DFT results

| formula | space group | functional | bulk modulus K [GPa] | measured |
|---|---|---|---|---|
| In2Se3 | R3m | r2SCAN+rVV10 | 35 | bulk modulus = 40 GPa (3-layer polytype, powder, synchrotron XRD in diamond anvil cell) |
| Ho3Ru3InGa8 | Pm-3m | r2SCAN meta-GGA | 124 | - |
| rhombohedral VSrO<sub>3</sub> | R-3m | r2SCAN meta-GGA | 162 | - |
| NbMnSi | P-62m | r2SCAN meta-GGA | 158 | - |
| tetragonal Co<sub>9</sub>H<sub>5</sub> | I4/mmm | r2SCAN meta-GGA | 223 | - |
| TiVZn4 | F-43m | r2SCAN meta-GGA | 116 | - |
| cubic PtNiCo<sub>6</sub> | Fm-3m | r2SCAN meta-GGA | 207 | - |
| rhombohedral Be<sub>4</sub>LiBN<sub>4</sub> | R-3m | r2SCAN meta-GGA | 151 | - |
| cubic Mn<sub>3</sub>Si (trimanganese silicide) | Pm-3n | GGA-PBEsol | 243 | - |
| orthorhombic AlInMnCrTi<sub>4</sub> | Pmm2 | r2SCAN meta-GGA | 102 | - |
| FeO | C2/c | r2SCAN+U | 160 | FeO (cubic wustite, Fm-3m): bulk modulus = 155 GPa (single crystal, 298 K, adiabatic, nonstoichiometric Fe_xO, ultrasonic) |
| Mg2PtTe | R-3m | r2SCAN meta-GGA | 64 | - |